DFT results

Calculations on Pb7Ni8TiI8O48 in P1 with HSE06 yield a mean atomic volume of 13.3 Å³ per atom.
Calculations on ordered Hg0.125Zn1.875SiO4 in P1 with r2SCANh yield a mean atomic volume of 12.5 Å³ per atom.
Calculations on Sc4GeTe3 in Pm-3m with r2SCAN+rVV10 yield a mean atomic volume of 24.0 Å³ per atom.
Calculations on Li4Ni3Sn5O16 in P1 with r2SCAN+U yield a mean atomic volume of 10.9 Å³ per atom.
Experiment gives LuVO4 (I41/amd) a volume of 12.80 Å³/atom (298 K, diffraction). Calculations on zircon-type LuVO4 in I41/amd with r2SCAN+rVV10 yield a mean atomic volume of 12.6 Å³ per atom.
With r2SCAN+rVV10, we obtain for Bi11In20NbSe48 in P1 a mean atomic volume of 28.2 Å³ per atom.
As measured, NaBiO3 (R-3) has a volume of 14.31 Å³/atom (diffraction). Calculations on ilmenite sodium metabismuthate in R-3 with optB86b-vdW yield a mean atomic volume of 14.6 Å³ per atom.
With r2SCAN, we obtain for Nb3Ir5 in Amm2 a mean atomic volume of 15.4 Å³ per atom.
Experimentally, CdMoTeO6 (P-421m) has a volume of 14.05 Å³/atom (diffraction). Calculations on cadmium telluromolybdate (CdMoTeO6) in P-421m with r2SCAN+U+rVV10 yield a mean atomic volume of 13.8 Å³ per atom.
In experiments on RbCdAuS2 (Pcca), the volume is 27.03 Å³/atom (diffraction). With r2SCAN, we obtain for RbCdAuS2 in Pcca a mean atomic volume of 27.7 Å³ per atom.
With r2SCAN, we obtain for Mn2FeGe5 in P-4n2 a mean atomic volume of 14.5 Å³ per atom.
Calculations on Mg2Rh3Bi in P-3m1 with r2SCAN yield a mean atomic volume of 16.0 Å³ per atom.
Calculations on Y3MnB7 in Cmcm with r2SCAN yield a mean atomic volume of 11.5 Å³ per atom.
With r2SCAN, we obtain for HgCd2O3 in C2/m a mean atomic volume of 14.7 Å³ per atom.
Calculations on Sr3SnH2 in Cmcm with HSE06 yield a mean atomic volume of 27.1 Å³ per atom.
With r2SCAN+rVV10, we obtain for Ca3CuAg in P21/m a mean atomic volume of 27.4 Å³ per atom.
Calculations on TaNi2Se3 in P21/m with r2SCAN+rVV10 yield a mean atomic volume of 19.2 Å³ per atom.
With r2SCAN, we obtain for dysprosium disulfide (DyS2) in P4/nmm a mean atomic volume of 19.6 Å³ per atom.
Calculations on LiGe2N3 in Imm2 with HSE06 yield a mean atomic volume of 10.9 Å³ per atom.
With r2SCAN, we obtain for Ba2SrUO6 in P21/c a mean atomic volume of 17.4 Å³ per atom.
With r2SCAN+rVV10, we obtain for TaCoSi in Pnma a mean atomic volume of 12.9 Å³ per atom.
Calculations on MgMoB4 in P6/mmm with r2SCAN+rVV10 yield a mean atomic volume of 9.0 Å³ per atom.
With r2SCAN, we obtain for Ra3Ga5 in P63/mmc a mean atomic volume of 29.8 Å³ per atom.
Calculations on Sc5Cu2 in C2/c with r2SCAN yield a mean atomic volume of 20.6 Å³ per atom.
Experiment gives PdTe2 (P-3m1) a volume of 23.90 Å³/atom (113 K, diffraction). With r2SCAN+rVV10, we obtain for palladium ditelluride (PdTe2) in P-3m1 a mean atomic volume of 24.5 Å³ per atom.
With r2SCAN0, we obtain for Ca8Pt7GeF48 in R-3 a mean atomic volume of 14.8 Å³ per atom.
Calculations on Hg24Zn7TaSe32 in I-42m with r2SCAN+rVV10 yield a mean atomic volume of 27.4 Å³ per atom.
With r2SCAN, we obtain for ordered Sr2MnGe1.75Si0.25OS6 in Cm a mean atomic volume of 23.5 Å³ per atom.
Calculations on GdNi3ZnB in P6/mmm with r2SCAN yield a mean atomic volume of 12.8 Å³ per atom.
Calculations on La3Sc5O12 in Ia-3d with HSE06 yield a mean atomic volume of 14.2 Å³ per atom.
Calculations on KGaTe2 in Fdd2 with r2SCAN yield a mean atomic volume of 36.7 Å³ per atom.
With r2SCAN+rVV10, we obtain for LaCuZnAs2 in P3m1 a mean atomic volume of 20.9 Å³ per atom.